Calculated properties

When Co1 Fe6 Ni1 (space group P4/mmm) is calculated with EAM (force field), the shear modulus (Hill average) is 69.35 GPa, the Young's modulus (Hill average) is 183.1 GPa, the elastic constant C11 is 300.1 GPa, the elastic constant C12 is 63.67 GPa, the elastic constant C13 is 147.9 GPa and the elastic constant C33 is 206.2 GPa.

When α-Al (started as fcc) is calculated with EAM (force field), the shear modulus (Hill average) is 29.43 GPa, the Young's modulus (Hill average) is 78.43 GPa, the elastic constant C11 is 112.7 GPa, the elastic constant C12 is 60.75 GPa and the elastic constant C44 is 32.00 GPa. In experiments on it, the shear modulus is 27 GPa (fcc), the Young's modulus is 70 GPa (fcc), the C11 is 107 GPa (single crystal, 300 K), the C12 is 61 GPa (fcc, single crystal, 298 K) and the C44 is 28.3 GPa (at room temperature, on a single crystal).

We ran MACE-MPA-0 (machine-learned potential) on Al1 As3 Ga1 In1 (space group P3m1) (on the lattice of InGaAlSb3) and found that its shear modulus (Hill average) is 22.09 GPa, its Young's modulus (Hill average) is 47.99 GPa, its elastic constant C11 is 51.56 GPa, its elastic constant C12 is 6.03 GPa, its elastic constant C13 is 1.42 GPa and its elastic constant C33 is 53.12 GPa.

We ran PBEsol on B4 MgO (on the lattice of ZnO) and found that its shear modulus (Hill average) is 49.01 GPa, its Young's modulus (Hill average) is 130.0 GPa, its elastic constant C11 is 198.9 GPa, its elastic constant C12 is 102.4 GPa and its elastic constant C13 is 86.42 GPa. In experiments on unstrained MgO (Fm-3m), the shear modulus is 130.8 GPa. In experiments on unstrained MgO (rock-salt, Fm-3m), the Young's modulus is 300 GPa.